First-principles data

[DFT (r2SCAN)] Sc2Ni2In (P4/mbm) (remark: doubtful): electronic DOS in a window of about ±0.2 eV centered on the Fermi energy = 0.552 states/eV per atom
[DFT (PBEsol)] ZrTiN₂ (P4/mmm), Pb incorporated on the Ti sublattice, substituted fraction x = 1/8: cell parameter a = 3.161 angstrom, unit-cell parameter c = 4.458 angstrom, avg. dopant–NN distance (6 neighbors) = 2.423 angstrom, volume change per atom = 4.020 %
[PBE+D3(BJ)] HfSnSe₂S₂ (Cm): formation energy = -0.97 eV/atom
[MACE-MPA-0 (machine-learned potential)] RuAl₂B₆ (R-3m), neutral B-on-Al antisite defect, pure-element reservoirs, 36-atom supercell: defect formation enthalpy ΔHf = 1.75 eV
[optB88-vdW] W₂S₃Se (Cm), free-standing 2D crystal, N = 2 layers (remark: doubtful): CBM depth below vacuum = 3.68 eV
[HSE06@PBE] silicon (Si), (111) surface, 15.7 Å slab, dangling bonds saturated with H: CBM depth below vacuum = 3.60 eV
[DFT (LDA)] Li2Si2O5 (Ccc2), Cl substituting for O (2-fold site), 1 in 20: total magnetic moment per cell = 1 Bohr magnetons, largest atomic spin magnetic moment = 0.157 Bohr magnetons
[HSE06@PBE] InAl₃N₄ (P3m1): theoretical smallest valence-to-conduction band gap at the same k-point = 2.571 eV
[DFT (PBE)] Zn₂SeO (Cmmm): volume per atom = 18.1 Å³ per atom
[PBE0@PBE] WMoS₄ (Pmma), free-standing 2D crystal, layer count 1: theoretical smallest valence-to-conduction band gap at the same k-point = 2.999 eV; vs measured: bulk Mo0.5W0.5S2 (alloy, P63/mmc): smallest direct gap = 1.86 eV (300 K, A exciton transition energy, exciton binding not added)
[r2SCAN+rVV10] GeBiSbTe₄ (R3m), free-standing 2D crystal, N = 2 layers: ⟨dNN⟩ = 3.005 angstrom, height difference Δz between the highest and lowest atoms = 24.89 angstrom, average interlayer distance d = 13.99 angstrom
[RPBE] TaNb₃N₄ (Pmm2), neutral Nb vacancy (site 1 of 3), pure-element reservoirs, 32-atom supercell (remark: doubtful: it includes the strain energy of another functional's geometry): defect formation enthalpy ΔHf = 2.91 eV
[DFT (PBE)] Pd₂GeSi (100) (P2₁), 4.9 Å slab (remark: doubtful: it includes the strain energy of another functional's geometry): surface formation energy = 0.61 J m⁻²
[DFT (PBEsol)] chromium disilicide (CrSi₂) (I4/mmm), (110) surface, 10.8 Å slab (remark: doubtful): ⟨dNN⟩ = 2.419 angstrom, distance between the top and bottom atomic planes of the slab = 8.680 angstrom, minimum nearest-neighbour distance = 2.379 angstrom
[DFT (PBEsol)] Bi₂NbVO₈ (100) (I-4m2), 7.4 Å slab: theoretical band-gap energy = 2.99 eV
[DFT (LDA)] CeLaTeI2 (R3m), sheet, 1 layer (remark: doubtful): electron work function = 4.16 eV
[DFT (r2SCAN)] TaWS₄, free-standing 2D crystal: electronic DOS in a window of about ±0.4 eV centered on the Fermi energy = 0.374 states/eV per atom
[DFT (PBEsol)] MgCd₂Zn₂Te₅ (R3m): formation energy = -0.46 eV/atom
[DFT (PBE)] B2 TiZn (Pm-3m), (110) surface, 4.4 Å film: electron work function = 3.76 eV
[DFT (PBEsol)] YNiSi3 (Cmmm), (100) surface, 7.8 Å film: ⟨dNN⟩ = 2.395 angstrom, distance between the top and bottom atomic planes of the slab = 6.082 angstrom, minimum nearest-neighbour distance = 2.209 angstrom
[rev-vdW-DF2] GST124 (GeSb₂Te₄) (R3m), free-standing 2D crystal, layer count 1 (remark: doubtful): valence band maximum below the vacuum level = 4.74 eV
[PET-MAD-S 1.6 (machine-learned potential)] lanthanum hexaboride (LaB₆) (Pm-3m), (110) surface, 11.8 Å slab: surface formation energy = 2.72 J m⁻²
[PBE+D3(BJ)] In₄Se₃S (P3m1), I incorporated on the Se sublattice (site 1 of 3), substituted fraction x = 1/12: cell parameter a = 4.024 angstrom, unit-cell parameter c = 16.57 angstrom, avg. dopant–NN distance (3 neighbors) = 2.978 angstrom, volume change per atom = 1.851 %
[PET-MAD-S 1.6 (machine-learned potential)] TiS2 (Pca21): volume per atom = 17.4 Å³ per atom; vs measured: TiS2 (C2/m): volume = 39.12 Å³/atom (diffraction)